Computed values

compound	symmetry	system	experimental value	method	result
FeNiB	Fmmm	under biaxial strain of -2% in the (010) plane	-	PBE	lattice parameter along the a axis 4.128 angstrom; cell length b 7.163 angstrom; cell length c 7.089 angstrom; density 7.943 g/cm³; avg. NN distance r_NN 2.117 angstrom; minimum first-shell distance around Ni 2.148 angstrom
Ba6MnCo3O12	C2	-	-	PBE+U	lattice parameter along the a axis 9.361 angstrom; cell length b 10.10 angstrom; cell length c 6.902 angstrom; lattice angle β of the conventional cell 96.30 °
hcp ruthenium	-	under biaxial strain of -1.2% in the (11-20) plane	unstrained Ru (P63/mmc): a = 2.71 Å (surface lattice constant of (0001)), density 12.45 g/cm³ (wrought metal)	PBEsol	lattice parameter along the a axis 2.673 angstrom; cell length c 4.192 angstrom; density 12.81 g/cm³; avg. NN distance r_NN 2.602 angstrom; minimum first-shell distance around Ru 2.602 angstrom; longest center-to-vertex distance in the Ru coordination polyhedron 2.713 angstrom
Mo4CoNi	R-3m	-	-	PBE	lattice parameter along the a axis 4.341 angstrom; cell length c 17.17 angstrom; density 8.914 g/cm³; avg. NN distance r_NN 2.346 angstrom; minimum first-shell distance around Mo 2.320 angstrom; longest center-to-vertex distance in the Mo coordination polyhedron 2.731 angstrom
Ta2Cl	C2/m	-	-	r²SCAN	lattice parameter along the a axis 4.980 angstrom; cell length b 3.365 angstrom; cell length c 6.435 angstrom; density 12.27 g/cm³; avg. NN distance r_NN 2.608 angstrom; lattice angle β of the conventional cell 94.15 °
GeSiO4	Cmmm	external pressure of 6 GPa	-	PBEsol	lattice parameter along the a axis 6.011 angstrom; cell length b 6.073 angstrom; cell length c 2.773 angstrom; density 5.404 g/cm³; avg. NN distance r_NN 1.796 angstrom; minimum first-shell distance around Si 1.780 angstrom
Ca3In2As4	Pnnm	under biaxial strain of +3% in the (010) plane	Ca3In2As4 (Pnnm): a = 6.595 Å (crystal structure determination, on the paper's own axes); unstrained Ca3In2As4 (orthorhombic): density 4.69 g/cm³ (calculated from X-ray cell)	PBEsol	lattice parameter along the a axis 6.713 angstrom; cell length b 15.74 angstrom; cell length c 4.456 angstrom; density 4.583 g/cm³; avg. NN distance r_NN 2.790 angstrom; minimum first-shell distance around As 2.673 angstrom
AuAl	R-3m	-	AuAl (distorted MnP (B31) type, P21/m): density 11 g/cm³ (X-ray density, Guinier X-ray diffraction)	r²SCAN	lattice parameter along the a axis 3.098 angstrom; cell length c 12.12 angstrom; density 11.07 g/cm³; avg. NN distance r_NN 2.698 angstrom
BaSrAl7Ge	P4mm	-	-	PBE	lattice parameter along the a axis 4.571 angstrom; cell length c 11.01 angstrom; density 3.511 g/cm³; avg. NN distance r_NN 2.826 angstrom; minimum first-shell distance around Sr 3.476 angstrom; longest center-to-vertex distance in the Sr coordination polyhedron 3.540 angstrom
Pb3ZrSn2O9	Pmm2	-	-	r²SCAN	lattice parameter along the a axis 4.107 angstrom; cell length b 12.28 angstrom; cell length c 4.172 angstrom; density 8.636 g/cm³; avg. NN distance r_NN 2.132 angstrom; minimum first-shell distance around O 1.975 angstrom
CoNi2Si6	P-3m1	under biaxial strain of +0.5% in the (0001) plane	-	PBE	lattice parameter along the a axis 3.839 angstrom; cell length c 9.311 angstrom; density 4.817 g/cm³; avg. NN distance r_NN 2.320 angstrom; minimum first-shell distance around Si 2.285 angstrom; longest center-to-vertex distance in the Si coordination polyhedron 2.712 angstrom
Si7Ge3Sn4	R3m	external pressure of 3 GPa	-	r²SCAN	lattice parameter along the a axis 4.030 angstrom; cell length c 70.28 angstrom; density 4.483 g/cm³; avg. NN distance r_NN 2.442 angstrom; minimum first-shell distance around Si 2.338 angstrom; longest center-to-vertex distance in the Si coordination polyhedron 2.555 angstrom
Pb2HfTiO6	P4/mmm	-	-	PBE	lattice parameter along the a axis 4.090 angstrom; cell length c 8.083 angstrom; density 9.049 g/cm³; avg. NN distance r_NN 2.160 angstrom
Dion–Jacobson layered perovskite CsLaNb2O7	-	-	a = 3.908, c = 11.16 Å (296 K, diffraction)	PBE	lattice parameter along the a axis 3.926 angstrom; cell length c 11.49 angstrom; density 5.339 g/cm³; avg. NN distance r_NN 2.126 angstrom; minimum first-shell distance around O 1.786 angstrom; longest center-to-vertex distance in the O coordination polyhedron 2.270 angstrom
HfZr2NbO8	Pmm2	under biaxial strain of +2% in the (001) plane	-	PBEsol	lattice parameter along the a axis 3.635 angstrom; cell length b 3.636 angstrom; cell length c 10.13 angstrom; density 7.217 g/cm³; avg. NN distance r_NN 2.081 angstrom; minimum first-shell distance around Hf 2.081 angstrom
V3C2F	P-4m2	under biaxial strain of +2.4% in the (001) plane	-	PBE	lattice parameter along the a axis 2.844 angstrom; cell length c 7.942 angstrom; density 5.063 g/cm³; avg. NN distance r_NN 2.118 angstrom; minimum first-shell distance around V 2.058 angstrom; longest center-to-vertex distance in the V coordination polyhedron 2.233 angstrom
Mg6SnP	Amm2	-	-	PBEsol	lattice parameter along the a axis 5.001 angstrom; cell length b 5.915 angstrom; cell length c 11.69 angstrom; density 2.838 g/cm³; avg. NN distance r_NN 2.821 angstrom
B5AlN6	R3	uniaxial strain ε = -1% along [0001]	-	PBE	lattice parameter along the a axis 4.620 angstrom; cell length c 12.92 angstrom; density 3.443 g/cm³; avg. NN distance r_NN 1.593 angstrom; minimum first-shell distance around Al 1.810 angstrom; longest center-to-vertex distance in the Al coordination polyhedron 1.812 angstrom
hexagonal rubidium antimonide	-	under biaxial strain of +2.4% in the (0001) plane	unstrained Rb3Sb (P63/mmc): a = 6.28, c = 11.18 Å (powder, X-ray diffraction); unstrained Rb3Sb (cubic): density 3.64 g/cm³ (X-ray density)	PBEsol	lattice parameter along the a axis 6.440 angstrom; cell length c 11.06 angstrom; density 3.163 g/cm³; avg. NN distance r_NN 3.674 angstrom; minimum first-shell distance around Sb 3.659 angstrom; longest center-to-vertex distance in the Sb coordination polyhedron 4.162 angstrom
Sr2TiSnO6	I4/m	under biaxial strain of +1.2% in the (001) plane	-	PBE	lattice parameter along the a axis 5.718 angstrom; cell length c 8.039 angstrom; density 5.533 g/cm³; avg. NN distance r_NN 2.123 angstrom; minimum first-shell distance around Sn 2.059 angstrom; longest center-to-vertex distance in the Sn coordination polyhedron 2.088 angstrom
NaCl-type lithium iodide	-	-	a = 6 Å (diffraction), density 4.067 g/cm³ (rock salt, single crystal, 295 K, X-ray)	r²SCAN	lattice parameter along the a axis 5.995 angstrom; density 4.127 g/cm³; avg. NN distance r_NN 2.997 angstrom; minimum first-shell distance around Li 2.997 angstrom; longest center-to-vertex distance in the Li coordination polyhedron 2.997 angstrom
defect chalcopyrite cadmium gallium selenide	-	under biaxial strain of -0.5% in the (001) plane	unstrained CdGa2Se4 (thiogallate type (defect chalcopyrite), I-4): a = 5.73 Å, density 5.34 g/cm³	PBE	lattice parameter along the a axis 5.839 angstrom; cell length c 11.04 angstrom; density 5.008 g/cm³; avg. NN distance r_NN 2.488 angstrom; minimum first-shell distance around Cd 2.682 angstrom; longest center-to-vertex distance in the Cd coordination polyhedron 2.682 angstrom
MnFeAs	P-62m	-	a = 6.263, c = 3.544 Å (diffraction)	PBEsol	lattice parameter along the a axis 6.208 angstrom; cell length c 3.361 angstrom; density 8.245 g/cm³; avg. NN distance r_NN 2.385 angstrom; minimum first-shell distance around As 2.316 angstrom; longest center-to-vertex distance in the As coordination polyhedron 2.529 angstrom
TiVZn6	P4/mmm	uniaxial strain ε = +0.5% along [110]	-	PBE	lattice parameter along the a axis 3.886 angstrom; cell length c 7.708 angstrom; density 7.007 g/cm³; avg. NN distance r_NN 2.714 angstrom; minimum first-shell distance around V 2.705 angstrom; longest center-to-vertex distance in the V coordination polyhedron 2.754 angstrom
VTaCSi	R3m	-	-	PBE	lattice parameter along the a axis 3.041 angstrom; cell length c 19.49 angstrom; density 8.683 g/cm³; avg. NN distance r_NN 2.230 angstrom; minimum first-shell distance around Ta 2.173 angstrom; longest center-to-vertex distance in the Ta coordination polyhedron 2.173 angstrom
NiAs-type chromium monotelluride	-	uniaxial strain ε = +2% along [11-20]	unstrained CrTe (NiAs type (B8), P63/mmc): a = 3.98, c = 6.21 Å	r²SCAN	lattice parameter along the a axis 4.114 angstrom; cell length c 6.414 angstrom; density 6.249 g/cm³; avg. NN distance r_NN 2.855 angstrom; minimum first-shell distance around Te 2.855 angstrom; longest center-to-vertex distance in the Te coordination polyhedron 2.894 angstrom
Li5Mn3P4O16	Pm	-	-	PBE+U	lattice parameter along the a axis 4.769 angstrom; cell length b 5.997 angstrom; cell length c 10.55 angstrom; lattice angle β of the conventional cell 90.90 °
ScCoNiO4	Pmc21	-	-	PBE+U	lattice parameter along the a axis 3.159 angstrom; cell length b 9.778 angstrom; cell length c 10.10 angstrom
AlB7N8	P-6m2	-	-	PBE+D3(BJ)	lattice parameter along the a axis 2.610 angstrom; cell length c 26.88 angstrom; density 2.248 g/cm³; avg. NN distance r_NN 1.507 angstrom
GeSi3O8	C2	under biaxial strain of -1.6% in the (100) plane	-	PBEsol	lattice parameter along the a axis 7.121 angstrom; cell length b 6.996 angstrom; cell length c 6.898 angstrom; density 2.753 g/cm³; avg. NN distance r_NN 1.634 angstrom; minimum first-shell distance around Ge 1.741 angstrom
HfTiCSi	Pmn21	-	-	PBEsol	lattice parameter along the a axis 3.040 angstrom; cell length b 6.955 angstrom; cell length c 5.093 angstrom; density 8.218 g/cm³; avg. NN distance r_NN 2.218 angstrom; minimum first-shell distance around Ti 2.113 angstrom
WMo3N4	P-1	-	-	r²SCAN	lattice parameter along the a axis 2.846 angstrom; cell length b 4.943 angstrom; cell length c 6.356 angstrom; density 10.95 g/cm³; avg. NN distance r_NN 2.157 angstrom